DFT results

With Boltzmann equation in r2SCAN, we obtain for Ag2 Mg1 Se4 Sn1 in #82 (temperature: 300) a r2SCAN BTE lattice thermal conductivity at 300 K, averaged over x, y and z of 0.60 W/(m·K), a lowest principal lattice thermal conductivity at 300 K from the phonon Boltzmann equation with r2SCAN force constants of 0.57 W/(m·K), a lattice thermal conductivity anisotropy ratio κ_max/κ_min at 300 K (BTE, r2SCAN) of 1.09, a r2SCAN average phonon linewidth-to-frequency ratio at 300 K of 6.5 % and a Wigner coherence term as a fraction of the total lattice thermal conductivity at 300 K (r2SCAN, Boltzmann transport) of 18.08 %.

Calculations on Bi2 Se2 Te1 in #160 with HSE yield a calculated minimum direct energy gap of 1.02 eV. As measured, Bi2 Se2 Te1 (alloy, R-3m) has a band gap of 0.25 eV (ARPES at 10-80 K).

Calculations on UV(BO3)2 in R-3 with r2SCAN+U (remark: with spin-orbit coupling) yield a signed distance to the hull of all other phases (positive above) of 41 meV atom⁻¹.

Calculations on Tc2CuIn8 in P4/mmm with linear response in PBEsol yield an electron-phonon coupling parameter λel-ph of 0.47.

With Boltzmann equation in r2SCAN, we obtain for Ga4 In2 O9 in #165 a Wigner coherence term as a fraction of the total lattice thermal conductivity at 300 K (r2SCAN, Boltzmann transport) of 10.00 %, a lattice thermal conductivity anisotropy ratio κ_max/κ_min at 300 K (BTE, r2SCAN) of 1.37, a lowest principal lattice thermal conductivity at 300 K from the phonon Boltzmann equation with r2SCAN force constants of 6.34 W/(m·K), an average phonon broadening relative to mode frequency at 300 K from the BTE with the r2SCAN functional of 2.30 % and a mean phonon thermal conductivity at 300 K calculated with the r2SCAN functional of 7.1 W/(m·K).

Calculations on the Be2 N3 P1(100) surface in #36 with r2SCAN+rVV10 yield a surface formation energy of 1.9 J/m^2.

Calculations on ordered Ga0.2Al0.8 in #87 with r²SCAN yield a formation energy per atom of 0.0 eV/atom.

Calculations on O7 Te2 Tl2 in #74 with r²SCAN yield a magnetization M of 0.0 μ_B/atom.